In4AuAg3N4I4 [#5], uniaxial [010] strain of +2.4%
functional: DFT (PBEsol)
atomic volume: 24.2 Å3/atom

Ga4NSb3 [#38], fixed In4NSb3 cell
functional: DFT-LDA
remark: doubtful: the result may have an error that comes from the set-up or the analysis
first-shell ⟨d⟩ at the Ga site: 2.437 Å

CoMn [#187], uniaxial [0001] strain of -3%
functional: DFT (r2SCAN)
density of states within about 0.2 eV of the Fermi energy: 1.222 states/eV per atom
average v_F: 3.253 10⁵ m/s
elastic strain energy: 14.83 meV per atom
axial stress under uniaxial loading (tensile positive): -15.88 GPa

Ta5CrK2O15 [#65]
functional: DFT (r2SCAN)
net magnetic moment μ: 0.13 Bohr magnetons per atom

VHf3S8, free-standing 2D crystal
functional: DFT (PBE)
net magnetic moment μ: 0.08 Bohr magnetons per atom

CoFe8Mn3 [#155], uniaxial [1-100] strain of -0.75%
functional: DFT (PBEsol)
cell parameter along the c axis: 23.18 Å
ρ_calc: 9.395 g cm⁻³
average nearest-neighbor distance: 2.380 Å
shortest Co–neighbor distance in the first coordination shell: 2.386 Å
d_max from Co to its first coordination shell: 2.435 Å
avg. transverse strain ε_T: 0.182 %

HgPbSeTe [#186], (0001)-plane biaxial strain: +2.4%, cell clamped out of plane
functional: PBE+D3(BJ)
elastic strain energy: 6.471 meV per atom
average in-plane stress (tensile positive): 0.881 GPa

CuCo [#25]
functional: PET-OMat-S (machine-learned potential)
formation energy: 0.14 eV per atom

Al2PSb [P3m1], at 3 GPa
functional: PET-MAD-S 1.6 (machine-learned potential)
lowest q = 0 optical phonon frequency ν_opt (minus sign if imaginary): 71.32 1/cm

AlLuLa2O6 [#148]
functional: SevenNet-l3i5 (machine-learned potential)
lowest q = 0 optical phonon frequency ν_opt (minus sign if imaginary): 65.67 1/cm

Zn2SeTe [P3m1], +1% biaxial strain in the (0001) plane
functional: DFT (PBEsol)
lowest q = 0 optical phonon frequency ν_opt (minus sign if imaginary): 44.25 1/cm

PtTaTe4 [#10]
functional: PET-OMAD-S (machine-learned potential)
remark: doubtful: it includes the strain energy of another functional's geometry
formation energy: -0.22 eV per atom

α-quartz SiO2 [P3221], -2% biaxial strain in the (0001) plane
functional: revPBE
calculated band-gap energy: 5.85 eV
experimental value: unstrained SiO2 (quartz, P3121): band gap 9.0 eV (approximate)

MnFePt6 [P4/mmm]
functional: PET-OMat-S (machine-learned potential)
atomic volume: 15.0 Å3/atom

Sr2TiRuO6 [P4/mmm], +2.4% biaxial strain in the (100) plane
functional: DFT (r2SCAN)
density of states within about 0.2 eV of the Fermi energy: 0.134 states/eV per atom
near-E_F spin polarization: -78.15 %
largest single-site spin moment (m_max): 1.434 Bohr magnetons
elastic strain energy: 15.53 meV per atom
average in-plane stress (tensile positive): 8.585 GPa

CoAl3 [#221]
functional: DFT (PBEsol)
ρ_calc: 4.377 g cm⁻³
average nearest-neighbor distance: 2.657 Å
a-axis length: 3.758 Å
average Al-site bond length (12 nearest neighbors): 2.657 Å

rhombohedral Sb
functional: DFT (r2SCAN)
atomic volume: 31.6 Å3/atom
experimental value: volume 30.14 Å³/atom (diffraction)

Sr3CdF8 [Pm-3m]
functional: DFT (PBE)
lowest q = 0 optical phonon frequency ν_opt (minus sign if imaginary): -71.24 1/cm
average electronic part of the relative permittivity: 2.357
directionally averaged long-wavelength refractive index: 1.535
extraordinary minus ordinary refractive index: 0.000

AlIn2Sb2As [#156], under biaxial strain of -1.2% in the (0001) plane
functional: DFT (PBEsol)
remark: without LO-TO splitting
highest phonon wavenumber at q = 0 (without LO–TO splitting): 347 1/cm

YSc2GaN4 [P4/mmm]
functional: DFT (PBE)
remark: without LO-TO splitting
highest phonon wavenumber at q = 0 (without LO–TO splitting): 716 1/cm

Ni3Ga2Sn2 [Cm], -1% uniaxial strain along [100]
functional: DFT (PBE)
density of states within about 0.2 eV of the Fermi energy: 0.481 states/eV per atom
elastic strain energy: 0.501 meV per atom
axial stress under uniaxial loading (tensile positive): -0.751 GPa

Sc2GeHfO6 [#148], at a pressure of 3 GPa
functional: DFT (PBEsol)
atomic volume: 12.8 Å3/atom

Al2ScLaO6 [#121]
functional: DFT (PBE)
atomic volume: 10.4 Å3/atom

V3MnLi2O8 [#160], at 2 GPa, starting from the R3 structure
functional: DFT (PBE)
atomic volume: 10.1 Å3/atom

Cd3SrSe4 [#221]
functional: DFT (PBE)
atomic volume: 25.8 Å3/atom

Co2Ir [#71], under biaxial strain of +1.5% in the (010) plane
functional: DFT (PBE)
a-axis length: 2.666 Å
lattice constant b: 3.537 Å
cell parameter along the c axis: 7.768 Å
ρ_calc: 14.06 g cm⁻³
average nearest-neighbor distance: 2.550 Å
shortest Co–neighbor distance in the first coordination shell: 2.542 Å

Ge2SbScTe5 [#156]
functional: vdW-DF-C09
calculated min. direct gap: 0.351 eV

Mg4GeSiO8 [F-43m]
functional: MACE-MPA-0 (machine-learned potential)
bulk elastic modulus: 158 GPa

chalcopyrite MgSiP2, under biaxial strain of +1.5% in the (001) plane
functional: PET-OMAD-S (machine-learned potential)
elastic strain energy: 1.996 meV per atom
average in-plane stress (tensile positive): 0.974 GPa

LaAgPbSb [P4/nmm], +3% biaxial strain in the (110) plane
functional: DFT (PBE)
atomic volume: 28.6 Å3/atom

ZnHgTe2 [#160], under biaxial strain of +3.6% in the (11-20) plane
functional: MACE-MPA-0 (machine-learned potential)
remark: without LO-TO splitting
highest phonon wavenumber at q = 0 (without LO–TO splitting): 139 1/cm

Al3InZn2O8 [#166]
functional: DFT (PBEsol)
directionally averaged hole effective mass (harmonic mean): 1.766 m₀
isotropic shear modulus μ (Hill approximation): 90.82 GPa
modulus of elasticity (Hill average): 233.5 GPa
C11: 308.9 GPa
C12: 112.0 GPa